Computed values

* InAl₂NP₂ in P3m1, (112̄0) surface, thickness t = 7.5 Å: DFT-LDA (remark: doubtful: it includes the strain energy of another functional's geometry) E_surf 0.48 J m⁻²
* 2H-GaP, (112̄0) surface, thickness t = 5.7 Å: PET-OMAD-S (machine-learned potential) E_surf 0.83 J m⁻²; vs expt.: GaP (zinc-blende, F-43m): surface energy = 1.9 J/m² ((110) face)
* m-HfO₂: MACE-MPA-0 (machine-learned potential) V/N 11.8 Å³/atom; vs expt.: volume = 11.53 Å³/atom (diffraction)
* HfNb₂VC₄ (hafnium niobium vanadium carbide) in R3m, (112̄0) surface, thickness t = 4.7 Å: GGA-PBE E_surf 3.18 J m⁻²
* FeNiTlS2 in I-4m2, (100) surface, 5.5 Å film: GGA-PBEsol (remark: not the ground state) density of states within about 0.2 eV of the Fermi energy 0.505 states/eV per atom, spin polarisation near the Fermi level -28.50 %, highest spin magnetic moment among all atomic sites 0.406 μB
* Ga₅AlP₆ (gallium aluminum phosphide) in Cm, (010) surface, thickness t = 17.3 Å: GGA-PBEsol CBM depth below vacuum 4.43 eV
* intermetallic MnFe₂Ni₃ in Pmmm, (110) surface, thickness t = 4.0 Å: GGA-PBEsol total magnetic moment per atom 1.91 μB/atom
* zinc-blende AlAs, (110) surface, thickness t = 10.0 Å: PBE+D3 CBM depth below vacuum 4.57 eV; vs expt.: AlAs (zincblende, F-43m): electron affinity = 3.51 eV (298 K)